Calculations on CaCuO2 (Cmme) (on the lattice of CaAgO2) with PBE+D4 yield a N(E) within ~0.4 eV of EF of 0.280 states/eV per atom. Calculations on ZrZnP (P-62m, hexagonal) with GGA-PBE yield an E_form of -0.64 eV/atom. Calculations on Li3Co2NiO6 (C2/m) (+1.6% biaxial strain in the (001) plane, other dimensions held) with PET-OMat-S (machine-learned potential) yield a total energy per atom referenced to zero strain of 3.868 meV atom⁻¹ and a mean in-plane stress σ∥ (positive = tensile) of 4.435 GPa. With GGA-PBE, we obtain for V₂TaNbO₈ (C222, orthorhombic) ((001)-plane biaxial strain: -4.5%, cell clamped out of plane) a N(E) within ~0.4 eV of EF of 0.458 states/eV per atom, an electron spin polarization in an energy window around EF of 85.98 %, a largest local spin magnetic moment μ_spin of 1.666 μ_B, a total energy per atom referenced to zero strain of 60.70 meV atom⁻¹ and a mean in-plane stress σ∥ (positive = tensile) of -17.98 GPa. Calculations on molybdenum monophosphide (P-6m2, hexagonal) with AM05 yield an E_form of -0.77 eV/atom. Calculations on Pd₂Co₂SeSTe₂ (P3m1, trigonal) with GGA-PBE yield a volume of 17.8 Å3/atom. With GGA-PBEsol, we obtain for Sc3PO7 (R3m) (on the lattice of Ga3PO7) a calculated VBM–CBM gap of 5.18 eV. Calculations on CoNi₃B₂ (Fmm2, orthorhombic) ((001) in-plane biaxial strain of -0.75%) with LDA yield a net spin moment of 0.08 μB/atom. With revPBE, we obtain for L12 Ni3Fe (Pm-3m) a volume of 11.4 Å3/atom. As measured, it has a volume of 11.14 Å³/atom (diffraction). With GGA-PBEsol, we obtain for CoNiAl2 (Cmmm) (+0.5% biaxial strain in the (001) plane) a volume of 11.6 Å3/atom. Calculations on ScGaO₃ (R3c, rhombohedral) with GW (G₀W₀@PBE) yield a calculated VBM–CBM gap of 5.16 eV. With GGA-PBEsol, we obtain for CdSnSb₂ (R3m, rhombohedral) ((0001) in-plane biaxial strain of -1.5%) a N(E) within ~0.2 eV of EF of 0.216 states/eV per atom, a mean Fermi velocity ⟨vF⟩ of 5.102 10⁵ m/s, a total energy per atom referenced to zero strain of 4.193 meV atom⁻¹ and a mean in-plane stress σ∥ (positive = tensile) of -1.271 GPa. With GGA-PBEsol, we obtain for VWN2 (Amm2) (+1.5% uniaxial strain along [001]) a maximum first-shell bond length around nitrogen of 2.155 Å and an average transverse strain of -0.282 %. Calculations on a sheet of GeSnS₂Se₂ (uniaxially strained by -1.2% along a shortest lattice vector) with GGA-PBEsol yield a conduction band minimum below the vacuum level of 5.52 eV. Calculations on fluorite-type nickel disilicide ((111) in-plane biaxial strain of +1.5%) with GGA-PBEsol yield an electronic DOS g(EF) of 0.304 states/eV per atom, a mean Fermi velocity ⟨vF⟩ of 6.589 10⁵ m/s, a total energy per atom referenced to zero strain of 4.783 meV atom⁻¹ and a mean in-plane stress σ∥ (positive = tensile) of 3.939 GPa. Calculations on Ti₂TaVO₈ (Pmm2, orthorhombic) with GGA-PBE yield a N(E) within ~0.4 eV of EF of 0.262 states/eV per atom, an electron spin polarization in an energy window around EF of 48.25 % and a largest local spin magnetic moment μ_spin of 1.508 μ_B.